We ran DFT (PBEsol) on ordered In<sub>0.5</sub>Ga<sub>0.5</sub>Sb in P3m1 (+4.5% [11-20]/[1-100] shear strain) and found that its lowest optical phonon at the zone centre (negative if imaginary) is 29.37 cm⁻¹. When AlB2-type lutetium disilicide (biaxial ε<sub>∥</sub> = +1.5%, (0001) plane) is calculated with DFT (PBE) (remark: without LO-TO splitting), the top optical phonon is 368 cm⁻¹. When ordered Ba<sub>0.5</sub>Sr<sub>0.5</sub>Hf<sub>0.5</sub>Ti<sub>0.5</sub>O<sub>3</sub> in Pmmm is calculated with DFT (PBEsol), the hole mass (harmonic mean over directions) is 1.182 m_e. When rock salt sodium fluoride in Fm-3m (biaxial ε<sub>∥</sub> = +2%, (111) plane) is calculated with DFT (PBE), the energy relative to the unstrained cell is 2.264 meV/atom and the mean in-plane stress, positive in tension is 1.683 GPa. Experimentally, Ba (Im-3m) has a shear modulus of 5 GPa, a Young's modulus of 12.7 GPa (bcc), a C11 of 12.6 GPa (single crystal) and a C12 of 8 GPa (single crystal). We ran DFT (PBE) on Ba in Im-3m and found that its density of states within about 0.2 eV of the Fermi level is 1.272 states/eV per atom, its mean Fermi velocity is 3.714 10⁵ m/s, its shear modulus (Hill average) is 5.80 GPa, its Young's modulus (Hill average) is 14.26 GPa, its elastic constant C11 is 11.92 GPa and its elastic constant C12 is 7.22 GPa. We ran DFT-LDA on CdSiAsCl in P3m1 (pressurized to 6 GPa) and found that its density of states within about 0.2 eV of the Fermi level is 0.371 states/eV per atom. When anti-NiAs-type niobium mononitride is calculated with DFT (PBE), the elastic constant C13 is 161.8 GPa, the elastic constant C33 is 623.8 GPa and the elastic constant C44 is 193.9 GPa. When SiGe3C4 in P-43m (-1% uniaxial strain along [001]) is calculated with GFN1-xTB (tight binding), the hole mass (harmonic mean over directions) is 0.845 m_e, the energy relative to the unstrained cell is 0.815 meV/atom and the uniaxial stress, positive in tension is -2.160 GPa. When ordered AlSe<sub>0.5</sub>S<sub>0.5</sub> in P-6m2 is calculated with PBE+D4, the mean electron mass is 0.50 electron masses. When TaNbCN in P3m1 (at 2.5 GPa) is calculated with PW91, the volume is 11 Å³ per atom. When Ge2InGaS5 in P3m1 is calculated with rev-vdW-DF2, the theoretical band gap is 0.0 eV. We ran DFT (PBE) on Ta7WC6Si2 in Cm (-1.6% uniaxial strain along [001]) and found that its volume is 13 Å³ per atom. We ran DFT (r2SCAN) on NiCoHfSi<sub>2</sub> in I-4m2 (under uniaxial strain of +3% in the [001] direction) and found that its net moment is 0.2 μB per atom. We ran DFT (PBE) on PbGe2Te3 in P-3m1 (+0.5% biaxial strain in the (0001) plane) and found that its volume is 30 Å³ per atom. We ran DFT (PBEsol) on FeMn3Zn4 in P4/mmm (+3% biaxial strain in the (001) plane, other dimensions held) and found that its theoretical band gap is 0.0 eV. When In3PAs2 in C2 (C2 order with 56% unlike pairs) is calculated with PBE0 (remark: doubtful: it includes the strain energy of another functional's geometry), the energy relative to the C2 order with 50% unlike pairs is 0.899 meV/atom. Experimentally, Ga0.75Al0.25N (alloy, P63mc) has a band gap of 3.95 eV (film, 106 nm, 300 K, spectroscopic ellipsometry). When ordered Ga<sub>0.75</sub>Al<sub>0.25</sub>N in P3m1 (biaxial ε<sub>∥</sub> = +1%, (0001) plane) is calculated with HSE06@PBE, the theoretical smallest direct gap is 3.763 eV. When YScO3 (amorphous) is measured, the band gap is 6.0 eV (film). When YScO<sub>3</sub> in R3c is calculated with HSEsol, the theoretical band gap is 6.2 eV. We ran DFT (PBEsol) on ordered Hf<sub>0.375</sub>Ti<sub>0.625</sub>Si in Pmm2 and found that its volume is 16 Å³ per atom. Experiment gives CdTiO3 (R-3) a band gap of 4.0 eV (film, 151.04 nm, UV-Vis transmission). We ran DFT (PBE) on rhombohedral cadmium titanium oxide (biaxial ε<sub>∥</sub> = +2%, (0001) plane) and found that its theoretical smallest direct gap is 3.116 eV. When Sn3GeSi2N8 in Pm (+0.75% biaxial strain in the (001) plane) is calculated with DFT (PBE), the energy relative to the unstrained cell is 0.884 meV/atom and the mean in-plane stress, positive in tension is 1.494 GPa. When SiTi (Pnma) is measured, the formation enthalpy is -159 kJ/mol. We ran WC on SiTi in I-4m2 and found that its energy of formation is -0.3 eV per atom. When titanium orthosilicate in Cmmm (+1.6% (010) biaxial strain, out-of-plane dimension fixed) is calculated with rigid-ion Morse (force field) (remark: without LO-TO splitting), the top optical phonon is 917 cm⁻¹. We ran PET-MAD-S 1.6 (machine-learned potential) on MoHfN<sub>2</sub> in P-3m1 (remark: without LO-TO splitting) and found that its top optical phonon is 492 cm⁻¹.